DFT results

| Compound | Space group | System | Functional | Remark | Result | observed |
|---|---|---|---|---|---|---|
| NiTa2O6 | P42/mnm | - | BEEF-vdW | - | length of lattice vector a 4.793 Å; c 9.170 Å | a = 4.7, c = 9.1 Å (trirutile) |
| RhAs3 (rhodium triarsenide) | Im-3, cubic | - | HSEsol | - | elastic stiffness c33 278 GPa; elastic stiffness c44 87.4 GPa; elastic stiffness c66 87.4 GPa | - |
| AgAlTe2 (silver aluminum ditelluride) | I-42d, tetragonal | - | r2SCAN-L | - | length of lattice vector a 6.409 Å; c 12.031 Å | a = 6.309, c = 11.85 Å (chalcopyrite, 298 K) |
| CdCl2-type NiCl2 | R-3m | - | r2SCAN+rVV10, with HSE06's ε∞ | - | ε(0) 5 | - |
| powellite (calcium molybdenum oxide) | - | - | AM05 | - | elastic stiffness c33 117 GPa; elastic stiffness c44 30.8 GPa; elastic stiffness c66 38.0 GPa | C33 126.5 GPa (single crystal), C44 36.9 GPa (tetragonal 4/m, single crystal), C66 45.8 GPa (powellite, single crystal, 298 K) |
| hausmannite (manganomanganic oxide) | - | - | BEEF-vdW | - | formation enthalpy -1.7 eV atom⁻¹ | formation enthalpy -1380 kJ/mol, or -2.05 eV/atom (298 K) |
| WCl6 (tungsten(VI) chloride) | R-3, rhombohedral | - | revPBE | it relaxed far from the starting structure | average volume per atom 56 Å3/atom | volume 25.50 Å³/atom (diffraction) |
| Heusler Mn2VAl | Fm-3m | - | LDA | - | magnetization M 0.5 μB/atom | saturation moment per atom 0.455 μB (L2_1) |
| BaCuSF | P4/nmm | - | BLYP | - | formation enthalpy -2.1 eV atom⁻¹ | - |
| TiMn2 Laves phase | - | - | PBEsol | - | average volume per atom 12 Å3/atom | volume 13.38 Å³/atom (diffraction) |
| chalcopyrite CdGeP2 | I-42d | - | r2SCANh | - | calculated minimum direct band gap 1.79 eV | band gap 1.72 eV (chalcopyrite) |
| B20 osmium monosilicide | - | - | PBE | - | formation enthalpy -0.3 eV atom⁻¹ | formation enthalpy -65.2 kJ/mol, or -0.338 eV/atom (298 K) |
| orthorhombic gadolinium manganite | - | - | PBEsol | - | site-resolved spin magnetic moment of Gd 6.75 Bohr magnetons; site-resolved spin magnetic moment of Mn 3.18 Bohr magnetons | - |
| CoS2 (cobalt disulphide) | Pa-3, cubic | - | vdW-DF2 | - | elastic stiffness c33 124 GPa; elastic stiffness c44 54.6 GPa; elastic stiffness c66 54.6 GPa | - |
| rocksalt potassium iodide | - | - | rVV10 | - | average volume per atom 43 Å3/atom | volume 43.78 Å³/atom (diffraction) |
| Tl3PS4 (thallium tetrathiophosphate) | Pnma, orthorhombic | - | HSE06 | - | formation enthalpy -0.5 eV atom⁻¹ | - |
| A-type dipraseodymium trioxide | P-3m1, trigonal | - | r2SCAN+rVV10 | 4f levels left out | calculated minimum direct band gap 4.45 eV | - |
| CsGdHgSe3 | Cmcm, orthorhombic | using the r2SCAN-rVV10 relaxed structure | r2SCAN+rVV10 with independent particles and HSE06's gap, where absorption reaches 1 per μm | - | calculated opt. band gap 2.45 eV | band gap 2.54 eV (orthorhombic, single crystal, (010) face) |
| TlInP2Se6 | P-1, triclinic | - | r2SCAN | - | formation enthalpy -0.4 eV atom⁻¹ | - |
| calcium ferrite-type strontium indium oxide | - | - | HSE06 | - | length of lattice vector a 9.844 Å | a = 9.809, b = 3.265, c = 11.449 Å (diffraction, on the paper's own axes) |
| spinel Er2CdS4 | - | - | vdW-DF-cx | - | length of lattice vector a 11.084 Å | a = 11.19 Å (spinel) |
| α-lanthanum metal | - | - | LAK | - | isotropic shear modulus 13.6 GPa; aggregate Young's modulus 34.3 GPa; effective isotropic Poisson ratio 0.266; elastic stiffness c11 45.5 GPa; elastic stiffness c12 19.4 GPa; elastic stiffness c13 10.5 GPa | shear modulus 14.9 GPa (dhcp), Young's modulus 38 GPa (dhcp), Poisson's ratio 0.29 (polycrystal, 298 K) |
| Ni2VGa | Fm-3m, cubic | - | PBE+D3 | - | length of lattice vector a 5.733 Å | a = 5.806 Å (diffraction) |
| RbAg2SbS4 | P3221 | - | RPBE | it relaxed far from the starting structure | average volume per atom 33 Å3/atom | volume 26.49 Å³/atom (diffraction) |
| cubic cobalt diselenide | Pa-3, cubic | - | RPBE | - | magnetization M 0.3 μB/atom | - |
| palladosilicide (dipalladium silicide) | - | - | revPBE | - | length of lattice vector a 6.548 Å; c 3.549 Å | a = 6.49, c = 3.43 Å (C22) |
| wurtzite ZnO | P63mc | - | BLYP | - | ε(0) 11 | static permittivity 9 (300 K, bulk material) |
| chalcopyrite lithium indium ditelluride | - | - | r2SCAN+D4 | - | calculated minimum direct band gap 1.95 eV | band gap 1.46 eV (chalcopyrite) |
| OsGe2 (osmium digermanide) | C2/m, monoclinic | - | MS2 | - | calculated band-gap energy 0.0 eV | - |
| Bi2Hg3S2Cl8 | C2/m, monoclinic | using the r2SCAN-rVV10 relaxed structure | QSGW with the vertex | - | calculated band-gap energy 5.0 eV | optical gap 3.26 eV (at an unstated temperature, by optical measurement) |
| C15 ZrMo2 | - | - | r2SCAN+rVV10 | - | length of lattice vector a 7.579 Å | a = 7.596 Å (C15) |
| beta-gallium monosulfide | P6_3/mmc, hexagonal | - | r2SCAN+D4 | - | compression modulus 35 GPa | bulk modulus 37 GPa |